orthorhombic (NH₄)₂FeF₅·H₂O [No. 60]; HSE06 hybrid DFT; theoretical least direct gap: 5.14 eV
trigonal SnNaRbF₆ [No. 163]; HSE06 hybrid DFT; theoretical least direct gap: 7.97 eV; theoretical band gap with spin-orbit coupling: 7.94 eV; theoretical least direct gap with spin-orbit coupling: 7.96 eV
trigonal PdRaPoO₆ [No. 149]; HSE06 hybrid DFT; theoretical least direct gap: 3.08 eV; theoretical band gap with spin-orbit coupling: 2.95 eV; theoretical least direct gap with spin-orbit coupling: 3.01 eV
orthorhombic K₃CmO₃ [No. 74]; r2SCAN meta-GGA; theoretical least direct gap: 0.86 eV
trigonal ordered Cs₁.₅Na₀.₅ZnF₄ [No. 164]; HSE06 hybrid DFT; theoretical least direct gap: 7.36 eV; theoretical band gap with spin-orbit coupling: 7.34 eV
orthorhombic LiCs₂Cl₃ [No. 63]; HSE06 hybrid DFT; theoretical least direct gap: 6.63 eV; theoretical band gap with spin-orbit coupling: 6.59 eV
trigonal K₂O₂Cl₂ [No. 164]; HSE06 hybrid DFT; theoretical least direct gap: 3.74 eV
Tl2ZnMnBr6 [I4]; HSE06 hybrid DFT; theoretical least direct gap: 3.37 eV; theoretical band gap with spin-orbit coupling: 3.32 eV
Fr2KMoF6 [Fm-3m]; HSE06 hybrid DFT; theoretical least direct gap: 4.11 eV
rhombohedral MnSrF₆ [No. 166]; r2SCAN+U; theoretical least direct gap: 3.62 eV
monoclinic Ra₂SiPo₂S₂ [No. 11]; r2SCAN+rVV10; theoretical least direct gap: 1.50 eV; theoretical band gap with spin-orbit coupling: 1.00 eV
CeEuF6 [Amm2]; HSE06 hybrid DFT; theoretical least direct gap: 0.21 eV
monoclinic OsScLi₄O₆ [No. 5]; HSE06 hybrid DFT; theoretical least direct gap: 2.90 eV
monoclinic SnIn₂Na₂Se₆ [No. 12]; r2SCAN+rVV10; theoretical least direct gap: 1.27 eV; theoretical band gap with spin-orbit coupling: 1.15 eV
YAG (Al₅Y₃O₁₂); HSE06 hybrid DFT; theoretical least direct gap: 6.25 eV; theoretical band gap with spin-orbit coupling: 6.24 eV; vs experiment: optical gap 6.9 eV (295 K, host exciton peak), optical gap 6.2 eV (garnet, approximate, ultraviolet absorption)
RbVF4 [C2/c]; r2SCAN+U; theoretical least direct gap: 1.74 eV